Simulation summary

PBE predicts that Zn₃Cd₂Mg₃O₈ in No. 156 (-1.5% uniaxial strain parallel to [1-100]) has an a of 3.323 Å, a c of 21.94 Å, a ρ of 4.868 g/cm3, an average distance from each atom to its closest neighbor of 2.011 Å, a shortest O–neighbor distance in the first coordination shell of 1.977 Å and a longest O bond length in the first coordination shell of 2.232 Å.
r2SCAN gives a sheet of WS₂ (tungsten disulphide) (in-plane ε_xx = ε_yy = +4%) a valence band maximum below the vacuum level of 5.6 eV.
PBEsol predicts that SnGeS₂ in No. 123 (remark: without LO-TO splitting) has a highest optical phonon frequency at Γ of 170 cm-1.
PBEsol gives Cu in Fm-3m (+1.6% uniaxial strain along [110], other dimensions held) an average distance from each atom to its closest neighbor of 2.519 Å, a shortest Cu–neighbor distance in the first coordination shell of 2.519 Å and a longest Cu bond length in the first coordination shell of 2.559 Å.
SevenNet-0 (machine-learned potential) predicts that MnTiZr in No. 74 (remark: doubtful: it relaxed to a cell whose proportions differ from the given one's by over 8%) has a volume of 17 Å³ per atom.
PBEsol predicts that Y₂Se₂Te in No. 119 (P = 6 GPa) has a volume of 30 Å³ per atom.
LAK predicts that TaNbP2 in Imm2 (remark: doubtful: it includes the strain energy of another functional's geometry) has a formation energy from the elements of -1.0 eV per atom.
HSE06 gives a sheet of Sc₂ZnSe₄ a computed minimum direct energy gap of 1.902 eV.
PBE gives HfAlPbLaO₆ in No. 216 a computed band-gap energy of 3.2 eV.
LDA gives V₂O₂Se in No. 109 (P = 3 GPa) a magnetic moment per atom of 0.3 μB per atom.
r2SCAN predicts that AlScSiO in No. 166 has a density of states N(E) averaged over approximately E_F ± 0.2 eV of 0.109 states/eV per atom.
PBE predicts that MnRbTe₂ in No. 119 ((100) biaxial strain, ε = +2%) has a density of states N(E) averaged over approximately E_F ± 0.2 eV of 0.431 states/eV per atom, a mean carrier speed at the Fermi energy of 3.641 10⁵ m/s, a near-E_F spin polarization of 99.98 %, a maximum spin magnetic moment on a single atom of 3.783 Bohr magnetons, a total energy per atom referenced to zero strain of 2.616 meV per atom and a half-trace of the in-plane stress tensor (compression negative) of 0.717 GPa.
PET-MAD-S 1.6+D3(BJ) (machine-learned potential) predicts that antifluorite magnesium stannide has a polycrystalline shear modulus in the Voigt-Reuss-Hill approximation of 33.92 GPa, a Young's modulus (Voigt–Reuss–Hill average) of 81.64 GPa, an elastic stiffness constant C11 of 84.83 GPa, an elastic stiffness constant C12 of 26.39 GPa, an elastic stiffness constant C44 of 37.47 GPa and a Voigt-Reuss-Hill Poisson ratio ν_VRH of 0.203. When it is measured, the shear modulus is 34.2 GPa (single crystal, isotropic average of measured single-crystal elastic constants), the C11 is 82.4 GPa (300 K), the C12 is 20.8 GPa (sound velocities) and the C44 is 36.6 GPa.
PBE gives SnSiO₄ in No. 20 a CBM effective mass of 0.57 m_e.
AM05 predicts that Nb5CN4 in R-3m has a density of states N(E) averaged over approximately E_F ± 0.2 eV of 0.419 states/eV per atom.
r2SCAN gives CuInO₂ (copper indium oxide) in No. 156 ((0001) biaxial strain, ε = -2.25%) a density of states N(E) averaged over approximately E_F ± 0.2 eV of 0.433 states/eV per atom and a mean carrier speed at the Fermi energy of 1.879 10⁵ m/s.
r2SCAN gives Mo₂BiTlO₆ in No. 25 a volume of 13 Å³ per atom.
CHGNet 0.3.0 (machine-learned potential) predicts that fcc Fe in Fm-3m (remark: not the ground state) has an elastic stiffness constant C11 of 30.71 GPa, an elastic stiffness constant C12 of 52.16 GPa and an elastic stiffness constant C44 of 67.40 GPa. Experiment gives Fe (Fm-3m) a C11 of 154 GPa (γ (fcc), single crystal, 1428 K, adiabatic, approximate), a C12 of 122 GPa (fcc, 1428 K) and a C44 of 77 GPa (fcc, 1428 K).
SCAN predicts that SnSi₃C₂Ge₂ in No. 156 has a density of states N(E) averaged over approximately E_F ± 0.2 eV of 0.069 states/eV per atom.
LDA (VWN) gives Bi₃Sn₂Ag₃Au₇ in No. 156 a computed band-gap energy of 0.0 eV.
r2SCAN gives NbTi₂PbO₆ in No. 123 a magnetic moment per atom of 0.3 μB per atom.
PBEsol gives V₂TiWO₈ in No. 10 (P = 8 GPa) a magnetic moment per atom of 0.3 μB per atom.
PBE gives wurtzite aluminum antimonide (relaxed from Cmc2_1) a ρ of 4.099 g/cm3, an average distance from each atom to its closest neighbor of 2.692 Å, an a of 4.389 Å, a c of 7.223 Å and a smallest separation between any aluminum atom and another atom of 2.692 Å. As measured, AlSb (cubic, F-43m) has a density of 4.26 g/cm³ (298 K).
PBEsol predicts that Fe4Co in Fmmm (+1.5% uniaxial strain along [100]) has a magnetic moment per atom of 2.2 μB per atom.
PBE gives CrPtO₂ in No. 12 (-3% uniaxial strain parallel to [001]) a magnetic moment per atom of 0.0 μB per atom.
r2SCAN predicts that MoWTaP₃ in No. 187 (ordered P-6m2 structure with 0% unlike-atom pairs) has a density of states N(E) averaged over approximately E_F ± 0.4 eV of 0.363 states/eV per atom and an energy relative to the P3m1 ordering of -12.73 meV per atom.
SevenNet-0+D3(BJ) (machine-learned potential) predicts that GaInSe₂ in No. 160 has a polycrystalline shear modulus in the Voigt-Reuss-Hill approximation of 13.79 GPa, a Young's modulus (Voigt–Reuss–Hill average) of 36.20 GPa, an elastic stiffness constant C11 of 69.57 GPa, an elastic stiffness constant C12 of 29.15 GPa, an elastic stiffness constant C13 of 14.00 GPa and an elastic stiffness constant C33 of 46.31 GPa.
SevenNet-0+D3(BJ) (machine-learned potential) predicts that Ti₅SiN₈ in No. 216 has an incompressibility of 243 GPa.
LDA gives ZrAlCN in No. 123 ((001) biaxial strain, ε = -1.5%) a density of states N(E) averaged over approximately E_F ± 0.2 eV of 0.247 states/eV per atom.
PBE predicts that B2 RhZr has a density of states N(E) averaged over approximately E_F ± 0.2 eV of 0.958 states/eV per atom and a mean carrier speed at the Fermi energy of 5.429 10⁵ m/s.
PET-OMat-S (machine-learned potential) gives CsCl-type ZrCu ((111) biaxial strain, ε = -1%) a volume of 17 Å³ per atom.
PBE predicts that ZrSiO₄ (zirconium orthosilicate) in No. 65 has a lowest zone-centre optic mode frequency (negative when imaginary) of 144.4 cm-1 and a one-third of the trace of the high-frequency dielectric tensor of 4.570. In experiments on ZrSiO4 (phase not stated), the electronic permittivity is 3.8 (from refractive index squared).